Simulation summary

Task: estimate the r²SCAN result for monoclinic InAu2Bi (space group Pm, #6) (remark: doubtful: it relaxed to a cell whose proportions differ from the given one's by over 8%).
Answer: calculated energy band gap 0.0 eV

Task: estimate the HSE12 result for AcSCl (space group F-43m).
Answer: mean atomic volume 29 Å^3/atom

Q: What does r²SCAN give for monoclinic wolframite-type CuWO4 (space group P2/c, #13) (remark: not the ground state)?
A: The mean atomic volume is 11 Å^3/atom.
Experiment gives CuWO4 (P-1) a volume of 11.02 Å³/atom (diffraction).

Task: estimate the r²SCAN result for tetragonal NiCuIn4 (space group P4/mmm, #123) (at the lattice parameters of NiAgIn4).
Answer: density of electronic states g(E) within roughly 0.2 eV on either side of the Fermi level 0.374 states/eV per atom, unscreened plasma energy averaged over polarisation directions 7.113 eV, basal-plane Drude plasma energy ħω_p 7.251 eV, unscreened plasma frequency along c 6.828 eV, orientationally averaged ρλ figure of merit 10.69 10⁻¹⁶ Ω m² and basal-plane ρλ 10.34 10⁻¹⁶ Ω m²